Within DFT-HSE06, CuSn2GaO4 (C2/m, No. 12) is found to have a computed smallest direct gap of 2.388 eV.
Within DFT-PBEsol, Ba2TlInBr5Cl (P1) is found to have a bulk modulus of 15 GPa.
MgCdZn2O4 (I-4m2, No. 119) was studied in TASK (remark: doubtful), where its hole mass (harmonic mean over directions) equals 0.662 m_e.
CsCdBiCl6 (P312, No. 149) was studied in PET-OMAD-S (machine-learned potential), where its shear modulus (Hill average) equals 4.63 GPa, its Young's modulus (Hill average) equals 12.42 GPa, its elastic constant C11 equals 25.24 GPa, its elastic constant C12 equals 14.35 GPa, its elastic constant C13 equals 9.89 GPa and its elastic constant C33 equals 11.90 GPa.
CoCu5 (P4/mmm, No. 123) was studied in DFT-PBEsol (remark: without LO-TO splitting), where its highest zone-center phonon frequency equals 269 cm⁻¹.
Mo2CuAl (I4/mmm, No. 139) (cell parameters taken from V2CuAl) was studied in BLYP, where its density of states within about 0.2 eV of the Fermi level equals 0.515 states/eV per atom and its mean Fermi velocity equals 5.584 10⁵ m/s.
Within DFT-HSE06, LaAuO3 (R-3c, No. 167) (remark: without LO-TO splitting) is found to have a highest zone-center phonon frequency of 539 cm⁻¹.
Sc4PS4 (I4/m, No. 87) was studied in TM, where its formation energy equals -1.88 eV per atom.
thallous nitrate (R3m, No. 160) was studied in LC-ωPBE, where its computed band gap equals 9.45 eV.
Within MACE-MPA-0 (machine-learned potential), TaFe2In (Fm-3m, No. 225) is found to have a longitudinal speed of sound in a polycrystal of 4.907 km/s, a transverse speed of sound in a polycrystal of 2.541 km/s and an elastic Debye temperature of 345.3 K.
Within DFT-r2SCAN, Pd2Ni2GeSi (P4mm, No. 99) is found to have a density of states within about 0.4 eV of the Fermi level of 0.194 states/eV per atom and a highest zone-centre vibration of the computed cell of 411.9 cm⁻¹.
Within r²SCAN+rVV10, InGaTe3 (Cmc21, No. 36) is found to have a volume of 32.2 Å³ per atom.
TiTaGaC (P-3m1, No. 164) ((0001) biaxial strain, ε = +1.5%) was studied in r²SCAN+SOC, where its volume equals 14.2 Å³ per atom.
ordered NbW0.5Mo0.5 (C2/m, No. 12) was studied in r²SCAN+SOC, where its density of states within about 0.2 eV of the Fermi level equals 0.638 states/eV per atom and its mean Fermi velocity equals 6.939 10⁵ m/s.
Within PET-OMat-S (machine-learned potential), AgMg2BO4 (I-42m, No. 121) is found to have a bulk modulus of 132 GPa.
Within DFT-r2SCAN, Hf3SnO8 (P-43m) (remark: without LO-TO splitting) is found to have a highest zone-center phonon frequency of 735 cm⁻¹.
Ga4Bi2AsSb (P3m1, No. 156) was studied in DFT-HSE06, where its formation energy equals -0.14 eV per atom.
Ca2CdTeO6 (R3) was studied in SCAN+rVV10, where its computed smallest direct gap equals 2.730 eV. When Ca2CdTeO6 (P21/c) is measured, the band gap is 3.9 eV (powder, diffuse reflectance).
Within DFT-r2SCAN, SnSi2Ge2 (Cm) is found to have a lattice constant a of 13.48 Å, a lattice constant b of 4.062 Å, a lattice constant c of 9.954 Å, a density of 4.472 g/cm³, a mean distance to the nearest neighbour of 2.438 Å and a β of the conventional cell of 119.3 °.
Within DFT-HSE06, LaZn2Ge2 (P-3m1, No. 164) is found to have a formation energy of -0.43 eV per atom.
full-Heusler HfCo2Ga was studied in SOGGA, where its density of states within about 0.2 eV of the Fermi level equals 0.443 states/eV per atom, its mean Fermi velocity equals 3.290 10⁵ m/s, its spin polarisation near the Fermi level equals 56.92 % and its largest spin moment on one atom equals 0.553 μB.
Within DFT-PBEsol, Y2Sc2Se3S (Pm, No. 6) (-3% biaxial strain in (001), no Poisson relaxation) is found to have a density of states within about 0.2 eV of the Fermi level of 0.249 states/eV per atom, an energy relative to the unstrained cell of 24.90 meV/atom and a mean in-plane stress, positive in tension of -6.832 GPa.
ZnSnSbBi (R3m) was studied in DFT-PBEsol (remark: metallic, and in good metals electrons carry most of the heat; the lattice part leaves out scattering by electrons, so may be too high), where its lowest optical phonon at the zone centre (negative if imaginary) equals 27.20 cm⁻¹, its mean lattice thermal conductivity at 300 K equals 4.418 W/(m K), its lattice thermal conductivity across the c axis at 300 K equals 4.858 W/(m K), its lattice thermal conductivity along the c axis at 300 K equals 3.538 W/(m K) and its mean lattice thermal conductivity at 300 K with a single isotope of each element equals 4.455 W/(m K).
Within DFT-PBEsol, Ni3Ag (Pm-3m, No. 221) (cell parameters taken from Ni3In) is found to have a net magnetic moment of 0.38 μB per atom.